Simulation summary

compound; space group; functional; result; expt.
GdH3; P-3c1; DFT-r2SCAN; calculated smallest direct band-gap energy Eg,dir 0.30 eV; GdH3 (P-3c1): optical gap 2.55 eV (at an unstated temperature, by optical transmission, on a film)
Sr2YMoO6; C2/m; r2SCAN+U; calculated smallest direct band-gap energy Eg,dir 1.15 eV; -
Sr₂CuO₂(CO₃); I4/m; DFT-r2SCAN; calculated smallest direct band-gap energy Eg,dir 1.26 eV; -
CaMgSi₂O₆; C2/c; DFT-r2SCAN; calculated smallest direct band-gap energy Eg,dir 5.37 eV; -
K₂AgTaS₄; Fddd; r2SCAN+rVV10; "calculated smallest direct band-gap energy Eg,dir 2.73 eV; calculated electronic band gap Eg with SOC included 2.71 eV"; -
RbBiO₂; C2/c; DFT-r2SCAN; "calculated smallest direct band-gap energy Eg,dir 2.44 eV; calculated electronic band gap Eg with SOC included 2.36 eV"; -
AgAlGeTe₄; I-4; r2SCAN+rVV10; "calculated smallest direct band-gap energy Eg,dir 1.32 eV; calculated electronic band gap Eg with SOC included 0.46 eV"; -
CsAgUSe₃; Cmcm; r2SCAN+rVV10; "calculated smallest direct band-gap energy Eg,dir 0.51 eV; calculated electronic band gap Eg with SOC included 0.21 eV"; -